DFT results

At the r2SCAN level, the (120) surface of tetragonal Zr5Te4 in No. 87 shows a work function of 3.5 eV.

According to r²SCAN+rVV10, monoclinic Na2SnGeP2 in No. 6 has a formation energy of -0.4 eV/atom.

At the r2SCAN level, TaCoNi2 in Pmmn shows a density of 12.29 g/cm³, an energy above competing phases of 4 meV/atom, a cohesive energy of 5.76 eV/atom and a states at Fermi level of 0.39 per eV per atom.

At the r2SCAN level, the (213) surface of tetragonal Ta3Re4Al in No. 139 shows a surface energy of 3.5 J/m2.

According to HSE06, rhombohedral Sr2MgTeO6 in No. 148 has a theoretical band gap of 4.6 eV.

According to HSE06, monoclinic hafnium pyroarsenate (HfAs2O7) in No. 15 has a theoretical least direct gap of 6.17 eV and a theoretical band gap with spin-orbit coupling of 6.17 eV.

At the PBEsol ΔSCF, scaled to measurement level, monoclinic CaAl2SiO6 in No. 14 shows an estimated energy of Ce³⁺'s lowest 4f-5d absorption of 3.60 eV.

According to HSE06, rhombohedral PaNF in No. 166 has a theoretical least direct gap of 0.67 eV.

At the DD-r²SCANH with spin-orbit coupling level, Ca3LaH9 in P3m1 shows an excess of the least direct gap over the band gap by DD-r2SCANH of 0.36 eV.

According to r2SCAN, rhombohedral CsZr6C4Bi3 in No. 166 has a volume of 22 Å³/atom.

According to r2SCAN, orthorhombic Pd3Tl in No. 25 has a net magnetic moment of 0.0 μB/atom.

According to HSE06, tetragonal BaPb2F6 in No. 139 has a net magnetic moment of 0.0 μB/atom.